Formula & Symmetry & experiment & Method & Volume per atom [Å3/atom] \\
\hline
L12 FePd$_{3}$ & - & - & GGA-PBEsol & 14.0 \\
rutile vanadium(IV) oxide & - & volume 9.77 Å³/atom (diffraction) & DFT-LDA & 9.3 \\
ordered Ge$_{0.5}$Si$_{0.5}$C & P-6m2 & - & DFT-LDA & 14.4 \\
Ga5P4As & I-4 & - & GGA-PBE & 21.4 \\